Calculated properties

Formula & Symmetry & System & Theory & Remark & Result & expt. \\
\hline
TbPO4 & I41/amd & - & vdW-DF-cx & - & incompressibility 150 GPa & - \\
orthorhombic GeS & Pnma & - & MS2 & - & calculated VBM–CBM gap 1.24 eV & band gap 1.69 eV (orthorhombic layered, 80 K, optical absorption) \\
BaOSZn & Cmcm & - & vdW-DF-cx & - & formation enthalpy -1.93 eV/atom & - \\
cubic diamond (C) & - & - & PET-OMAD, harmonic, on a structure that the potential relaxed and DFT didn't & - & TO phonon frequency at Γ 1279 1/cm; νLO(Γ) 1279 1/cm & zone-centre TO phonon 1332 cm⁻¹ (diamond, 300 K, Raman), zone-centre LO phonon 1332 cm⁻¹ (diamond) \\
sanmartinite (O4WZn) & - & - & rVV10 & - & formation enthalpy -2.12 eV/atom & formation enthalpy -293 kcal/mol, or -2.12 eV/atom (298 K) \\
rock-salt CaTe & Fm-3m & on the r2SCAN+rVV10 structure & CAM-B3LYP & - & calculated VBM–CBM gap 4.98 eV & optical gap 4.1 eV \\
beta′-AlNi2Ti & - & - & revPBE & - & Ni spin moment 0.00 μ_B & - \\
copper metaborate B2CuO4 & - & - & r2SCAN+D4 & - & total magnetic moment per atom 0.10 μ_B/atom & - \\
thallium oxide (Tl2O) & R-3m & - & AM05 & - & volume 23.3 Å3/atom & volume 22.51 Å³/atom (diffraction) \\
celestine (O4SSr) & - & - & revPBE+D3 & of the electrons alone, at long wavelengths & index of refraction 1.67; birefringence Δn 0.0114 & refractive index 1.622 (celestine), size of the birefringence 0.009 (celestine, at 589 nm, gamma minus alpha) \\
AsCu4KS4 & P2_1 & - & B3LYP & it relaxed far from the starting structure & a 6.753 Å; unit-cell parameter b 6.690 Å; unit-cell parameter c 10.296 Å; interaxial angle β 106.16 deg & - \\
spinel Cr2HgSe4 & - & - & RPBE & - & total magnetic moment per atom 0.86 μ_B/atom & net moment 0.857 μB/atom (give or take 0.1, at 2 K, by magnetometry, on a single crystal) \\
barium vanadium oxide (BaV6O11) & P6_3/mmc & - & optB86b-vdW & - & volume 10.4 Å3/atom & - \\
hexagonal Pd2Ge & P-62m & - & GGA-PBEsol & - & formation enthalpy -0.58 eV/atom & - \\
rhombohedral Br6Cs4Pb & - & - & PET-OMat, harmonic, on a structure that the potential relaxed and DFT didn't & without LO-TO splitting & highest optical phonon frequency at Γ 117 1/cm & Br6Cs4Pb (R-3c): highest zone-centre phonon 126 cm⁻¹ (film, Raman spectroscopy) \\
rock-salt NbC & Fm-3m & - & AM05 & - & incompressibility 324 GPa & bulk modulus 311 GPa (NaCl type) \\
NaCl-type CsH & - & - & r2SCAN+D3 & - & rigidity modulus μ of the isotropic aggregate 6.87 GPa; E_iso 16.8 GPa; isotropic Poisson ratio ν 0.224; elastic tensor component C11 26.9 GPa; elastic tensor component C12 1.8 GPa; elastic tensor component C13 1.8 GPa & - \\
calcite CaCO3 & R-3c & - & GGA-PBE & - & high-frequency dielectric constant 2.72 & electronic permittivity 2.63 (in the basal plane, infrared reflectance) \\
trigonal LiNbO3 & - & - & r2SCAN meta-GGA & - & E_coh 6.09 eV/atom & - \\
CHf2In MAX phase & P6_3/mmc & - & DFT-LDA & - & volume 16.8 Å3/atom & - \\
alpha-KNO3 & - & - & DFT-LDA & - & volume 14.0 Å3/atom & volume 15.96 Å³/atom (298 K, diffraction) \\
Ge3O11Pb5 & P3 & - & revPBE+D3 & D3 may have made this false & volume 17.7 Å3/atom & volume 16.76 Å³/atom (diffraction) \\
argyrodite Ag8GeS6 & - & - & revTPSS & it relaxed far from the starting structure & calculated VBM–CBM gap 0.63 eV & band gap 1.39 eV (single crystal, photocurrent quantum yield spectra) \\
holmium vanadium oxide (HoVO4) & I4_1/amd & - & vdW-DF2 & - & formation enthalpy -3.39 eV/atom & - \\
argyrodite-type Ag7AsS6 & - & - & HSE06 hybrid DFT & - & formation enthalpy -0.16 eV/atom & formation enthalpy -201 kJ/mol (by electromotive force measurements) \\
Fe2B2O5 & P-1 & - & PBE0 & - & a 3.279 Å; unit-cell parameter b 6.126 Å; unit-cell parameter c 9.368 Å; angle between the b and c axes 104.31 deg; interaxial angle β 91.07 deg; γ 91.56 deg & a = 3.239, b = 6.168, c = 9.387 Å (single crystal, single-crystal X-ray diffraction, on the paper's own axes) \\
beryllium aluminum oxide (BeAl6O10) & P2_1/c & - & vdW-DF-cx & - & a 8.965 Å; unit-cell parameter b 13.886 Å; unit-cell parameter c 9.598 Å; interaxial angle β 90.03 deg & - \\
IrS2 & Pnma & - & MACE-MPA-0 (a learned potential that was trained on PBE), at its own relaxed structure and not DFT's & - & volume 17.4 Å3/atom & volume 16.54 Å³/atom (diffraction) \\
lanthanum titanium oxide (La2Ti2O7) & P2_1 & - & r2SCANh & - & high-frequency dielectric constant 4.86 & - \\
Cs2CuCl4 & Pnma & - & PBE0 & - & calculated VBM–CBM gap 3.47 eV & - \\
K2CrO4 & Pnma & - & BLYP & it relaxed far from the starting structure; the highest polar mode's & TO phonon frequency at Γ 907 1/cm & - \\
CsCl-type HoRh & - & - & PBE0 & - & formation enthalpy -1.12 eV/atom & formation enthalpy -174 kJ/mol (298 K, high temperature calorimetry) \\